When Zn3GeO4 (P1, triclinic) is calculated with DFT (r2SCAN), the me* is 0.49 m_0.

We ran hybrid DFT (HSE06) on Ba2BiTaO6 (C2/m, monoclinic) (biaxial ε∥ = +1.5%, (010) plane) and found that its me* is 0.49 m_0.

When K2MgPbI6 (Fm-3m, cubic) is calculated with DFT (PBEsol), the me* is 0.25 m_0.

We ran TASK on AuHg2GaSe3S (Cm, monoclinic) and found that its me* is 0.09 m_0.

When S (P21/c, monoclinic) (8 GPa) is calculated with GLLB-SC (remark: doubtful), the me* is 0.85 m_0.

When C27H22N2O (P-1, triclinic) (2 GPa) is calculated with TASK, the me* is 2.51 m_0.

We ran BEEF-vdW on Ba4CuAuSb2 (P4/mmm) and found that its me* is 0.19 m_0.

When In2Ga4SeS5 (Cm, monoclinic) ([010], [100] shear strain component = +1.8%) is calculated with PBEsol+D3(BJ), the me* is 0.17 m_0.

We ran DFT (PBEsol) on 4H-GeC (-1.5% uniaxial strain parallel to [0001]) (remark: doubtful: the result may have an error that comes from the set-up or the analysis) and found that its me* is 0.37 m_0.

We ran DFT (r2SCAN) on AlGeTaO6 (P42nm) (+3% uniaxial strain along [001]) and found that its me* is 0.74 m_0.

We ran DFT (r2SCAN) on Sc2TaPO8 (Cmmm, orthorhombic) (6 GPa) and found that its me* is 1.13 m_0.

We ran DFT (LDA) on BSe (Fmm2) (remark: doubtful) and found that its me* is 0.37 m_0.

We ran rev-vdW-DF2 on ordered W0.5Mo0.5S0.5Te1.25Se0.25 (Cm, monoclinic) (biaxial ε∥ = +3%, (001) plane) (remark: doubtful) and found that its me* is 0.60 m_0.

We ran PBEsol+D3(BJ) on LuOH (F-43m) and found that its me* is 0.55 m_0.

We ran hybrid DFT (HSE06) on CO2 (P6222, hexagonal) and found that its me* is 1.13 m_0.

When SrAuO2 (C2/m, monoclinic) (-1% uniaxial strain parallel to [010]) is calculated with hybrid DFT (HSE06), the me* is 0.54 m_0.

When Si (C2/m, monoclinic) (ε_biax = +3.6% in the (010) plane, all other strains zero) is calculated with rSCAN, the me* is 0.27 m_0. Experiment gives unstrained Si (Fd-3m) an electron mass of 0.26 mₑ (a conductivity mass).

We ran DFT (r2SCAN) on Tl2PbZn2S4 (C2/m, monoclinic) and found that its me* is 0.34 m_0.

We ran SCAN on YAuO2 (P63/mmc) (+3% uniaxial strain along [11-20], other dimensions held) and found that its me* is 0.42 m_0.

We ran hybrid DFT (HSE06) on Li2Ba2SbBi (P-6m2, hexagonal) and found that its me* is 0.34 m_0.

We ran DFT (r2SCAN) on WGeO4 (Pnna, orthorhombic) and found that its me* is 1.92 m_0.

We ran rVV10 on C2H8ClNOGe (P-1) (at 3 GPa) and found that its me* is 1.19 m_0.

When C7H6P2 (P21, monoclinic) is calculated with rVV10 (remark: doubtful: the cell isn't fully relaxed), the me* is 2.11 m_0.

When HfSn3S7Se (R3m, rhombohedral) is calculated with DFT (r2SCAN), the me* is 0.42 m_0.